At the LAK level, LiMg [P3̄m1, No. 164] (superlattice with a 2 + 2 repeat) shows an average volume per atom of 21.5 Å^3/atom. According to MACE-MPA-0 (machine-learned potential), ordered MnSb₀.₅As₀.₅ [P3̄m1, No. 164] (superlattice with a 4 + 4 repeat) has an average volume per atom of 18.1 Å^3/atom. At the revPBE level, InGaAl2O6 [Pm] (2 + 2 superlattice) shows an average volume per atom of 11.4 Å^3/atom. According to PET-OMat-S (machine-learned potential), Ta₂TiWC₂N₂ [P3m1, No. 156] (superlattice with a 1 + 1 repeat) has an average volume per atom of 10.9 Å^3/atom. According to PET-MAD-S 1.6 (machine-learned potential), MgInNb6 [Pm-3] (1 + 1 superlattice) has an average volume per atom of 18.8 Å^3/atom. At the DFT (LDA) level, ordered HfSTe₀.₅Se₀.₅ [P3m1, No. 156] (superlattice with a 1 + 1 repeat) shows an average volume per atom of 23.0 Å^3/atom. According to DFT-r2SCAN, NaAgCl₂ [P4/mmm, No. 123] (superlattice with a 3 + 3 repeat) has an average volume per atom of 21.5 Å^3/atom. According to DFT-PBEsol, cubic LaAlO3 [Pm-3m] has an average volume per atom of 10.7 Å^3/atom. When LaAlO3 (Pm-3m) is measured, the volume is 11.08 Å³/atom (diffraction). According to DFT-PBE, Hf₂Zr₂CN₃ [C2/m, No. 12] (superlattice with a 2 + 2 repeat) has an average volume per atom of 12.2 Å^3/atom. According to SevenNet-0 (machine-learned potential), HfVO₄ [Cmmm, No. 65] (superlattice with a 1 + 1 repeat) has an average volume per atom of 11.5 Å^3/atom. At the DFT-PBEsol level, ordered Sc₀.₅In₀.₅BN₂ [P3m1, No. 156] (superlattice with a 2 + 2 repeat) shows an average volume per atom of 10.2 Å^3/atom. At the DFT (LDA) level, SnPbSSe [Pmn21] (4 + 4 superlattice) shows an average volume per atom of 25.2 Å^3/atom. At the DFT-PBEsol level, Ba₂Ag₂BiAs [P6̄m2, No. 187] (superlattice with a 1 + 1 repeat) shows an average volume per atom of 29.4 Å^3/atom. According to DFT-PBE, Na₂AuAs [Cmcm, No. 63] has an average volume per atom of 23.2 Å^3/atom. At the DFT-PBE level, FeRuCo3Ni3 [P-4m2] (1 + 1 superlattice) shows an average volume per atom of 11.4 Å^3/atom. At the PET-OMAD-S (machine-learned potential) level, AgPt [P4/mmm] (1 + 1 superlattice) shows an average volume per atom of 15.7 Å^3/atom.